Calculated properties

1. LiHgFeF6 (space group P-31c): PBE+U highest spin magnetic moment among all atomic sites 4.420 μ_B
2. Mg2CdSbCl3 (space group P4/mmm): PET-OMAD-S (machine-learned potential) mean atomic volume 24.2 Å³ per atom
3. Sn2GeSiN4 (space group Pmc21): DFT (PBE) electron band mass 0.29 mₑ
4. Si8C7Ge (space group Pm), uniaxially strained by +1.5% along [001]: DFT (r2SCAN) DOS within ~0.4 eV of EF 0.076 states/eV per atom
5. h-BN: GFN1-xTB (tight binding) electron band mass 0.71 mₑ
6. PbHgO2 (space group Pmma): vdW-DF-cx (remark: doubtful: it relaxed to a cell whose proportions differ from the given one's by over 8%) lowest zone-center optical phonon frequency (negative if imaginary) 45.84 cm⁻¹
7. L10 PdFe, AFM, alternating (100) planes: DFT (PBEsol) net magnetization 0.00 μ_B/atom; vs experiment: PdFe (disordered fcc, Fm-3m): saturation moment per atom = 1.5 μB (298 K, atomically disordered)
8. TaRuCoNi (space group F-43m): DFT (PBEsol) E_f -0.01 eV per atom
9. NaH (space group Fm-3m), -1.2% uniaxial strain along [001]: DFT (PBEsol) lowest zone-center optical phonon frequency (negative if imaginary) 514.6 cm⁻¹, average ε∞ 3.246, orientationally averaged refractive index in the long-wavelength limit 1.802, refractive index difference ne − no -0.009; vs experiment: unstrained NaH (Fm-3m): refractive index = 1.47 (at 589 nm, 298 K)
10. PdPtSe2 (space group P-3m1): SevenNet-0 (machine-learned potential) mean atomic volume 19.1 Å³ per atom
11. hexagonal Na3Bi (space group P63/mmc): RPBE mean atomic volume 33.2 Å³ per atom
12. ZnSiN2 (space group R3m), at 5 GPa: DFT (PBEsol) hole conductivity effective mass (directional harmonic mean) 0.620 mₑ
13. YbSi (space group Cmcm), uniaxially strained by +0.8% along [100]: MACE-MPA-0 (machine-learned potential) mean atomic volume 22.8 Å³ per atom
14. YSi2 (space group P6/mmm): DFT (PBE) lowest zone-center optical phonon frequency (negative if imaginary) 129.3 cm⁻¹
15. FeCoO2 (space group P3m1), uniaxially strained by +1.5% along [0001]: DFT (PBEsol) net magnetization 1.75 μ_B/atom
16. Na2TaNbO6 (space group Pmm2): DFT (PBE) mass density 5.447 g/cm^3, mean distance to the closest neighbouring atom 2.067 Å, lattice parameter along the a axis 3.960 Å, b-axis lattice constant 7.919 Å, cell length c 4.042 Å, Na-site bond length averaged over the 12 nearest neighbours 2.830 Å
17. Ba2ScTaO6 (space group P4/mmm), on the lattice of Ba2FeTaO6: DFT (PBE) calculated lowest direct bandgap 1.035 eV; vs experiment: unstrained Ba2ScTaO6 (Fm-3m): band gap = 4.66 eV (powder, diffuse reflectance)
18. In2Sb2SeTe5 (space group Pm): DFT (LDA) calculated VBM–CBM gap 0.00 eV
19. Cu6InSn (space group P4/mmm): DFT (PBE) mean atomic volume 14.5 Å³ per atom
20. ScGe2SbS5 (space group P3m1), under biaxial strain of +2% in the (0001) plane: SCAN (remark: doubtful) hole conductivity effective mass (directional harmonic mean) 0.910 mₑ
21. Cd2HfGeO6 (space group R3): DFT (LDA) mean atomic volume 11.8 Å³ per atom
22. VSnO4 (space group Cmmm), +2.4% [100]/[001] shear strain: PET-OMat-S (machine-learned potential) energy relative to the unstrained structure 2.408 meV per atom, τ 2.839 GPa
23. Li4Cr3CoO8 (space group P2): PBE+U mean atomic volume 8.9 Å³ per atom
24. diamond cubic Si (space group Fd-3m): DFT (PBEsol) (remark: without LO-TO splitting) top zone-centre optical mode 508 cm⁻¹; vs experiment: highest zone-centre phonon = 520.9 cm⁻¹ (Raman)
25. ZrNiGeSi (space group Pmn21): PET-OMat-S (machine-learned potential) mean atomic volume 15.6 Å³ per atom
26. Ga3Al3P5As (space group Pmm2): PBE+D3(BJ) (remark: doubtful) electron band mass 0.40 mₑ
27. HfSn3O8 (space group P-42m), at 6 GPa: GW (G₀W₀@PBE) calculated lowest direct bandgap 3.239 eV
28. Sn3GeSi6 (space group R3m): GFN1-xTB (tight binding) lowest zone-center optical phonon frequency (negative if imaginary) 30.45 cm⁻¹
29. IrPt (space group Pm-3m), keeping the CoPt lattice: DFT (PBEsol) DOS within ~0.2 eV of EF 1.293 states/eV per atom, average electron speed at the Fermi level 3.971 10⁵ m/s, elastic tensor component C11 228.4 GPa, elastic tensor component C12 760.4 GPa, elastic tensor component C44 357.7 GPa
30. Pb2HfTiO6 (space group Fm-3m), under biaxial strain of -0.75% in the (001) plane: DFT (PBEsol) mass density 9.546 g/cm^3, mean distance to the closest neighbouring atom 2.130 Å, shortest Ti–X distance (X in the first shell) 1.936 Å, first-shell Ti bond distance (max.) 1.966 Å, strain perpendicular to the (001) plane 0.518 %
31. CsCl-type LaHg: revPBE+D3(BJ) mean atomic volume 28.6 Å³ per atom; vs experiment: volume = 28.25 Å³/atom (diffraction)
32. γ-AgI, under biaxial strain of -1.5% in the (001) plane: PET-OMAD-S (machine-learned potential) mean atomic volume 33.6 Å³ per atom; vs experiment: unstrained AgI (F-43m): volume = 34.31 Å³/atom (diffraction)